{"compound": "Sb4Se3Te3", "space_group": "C2/m", "method": "GGA-PBE", "volume [Å³ per atom]": 32.0}
{"compound": "cubic double perovskite BYNO", "experimental value": "volume 14.99 Å³/atom (diffraction)", "method": "r2SCAN+rVV10", "volume [Å³ per atom]": 15.0}
{"compound": "GaAlN2", "space_group": "P3m1", "method": "PET-MAD-S 1.6 (machine-learned potential)", "volume [Å³ per atom]": 10.9}
{"compound": "D019 MoCo3", "experimental value": "volume 11.69 Å³/atom (diffraction)", "method": "GGA-PBE", "volume [Å³ per atom]": 11.5}
{"compound": "Ba4ZrTiSn2O12", "space_group": "I4/mmm", "method": "GGA-PBE", "volume [Å³ per atom]": 14.3}
{"compound": "SnPbGe2Si2", "space_group": "P1", "method": "GGA-PBEsol", "volume [Å³ per atom]": 25.9}
{"compound": "PbSnO3 (lead metastannate)", "space_group": "R3c", "experimental value": "PbSnO3 (Fd-3m): volume 15.39 Å³/atom (diffraction)", "method": "PBE+D3", "volume [Å³ per atom]": 14.4}
{"compound": "Hf2As2BrI", "space_group": "Pmm2", "method": "PBE+D3(BJ)", "volume [Å³ per atom]": 27.0}
{"compound": "Rh3Se8", "space_group": "R-3", "experimental value": "volume 19.54 Å³/atom (diffraction)", "method": "GGA-PBEsol", "volume [Å³ per atom]": 19.0}
{"compound": "Rb8SnGeS8", "space_group": "F-43m", "method": "PET-OMat-S (machine-learned potential)", "volume [Å³ per atom]": 34.8}
{"compound": "L10 NiCu", "space_group": "P4/mmm", "method": "MACE-MPA-0 (machine-learned potential)", "volume [Å³ per atom]": 11.5}
{"compound": "Mg3Sn", "space_group": "P6_3/mmc", "method": "GGA-PBEsol", "volume [Å³ per atom]": 22.1}
{"compound": "Ni4CuAgTe8", "space_group": "F-43m", "method": "GGA-PBEsol", "volume [Å³ per atom]": 22.9}
{"compound": "Cd6SeSTe4", "space_group": "Cm", "method": "Stillinger-Weber (force field)", "volume [Å³ per atom]": 31.2}
{"compound": "low cristobalite (silicon dioxide)", "experimental value": "volume 14.35 Å³/atom (diffraction)", "method": "GGA-PBE", "volume [Å³ per atom]": 15.2}
{"compound": "ZnCd3Te4", "space_group": "P-43m", "method": "PET-MAD-S 1.6 (machine-learned potential)", "volume [Å³ per atom]": 33.4}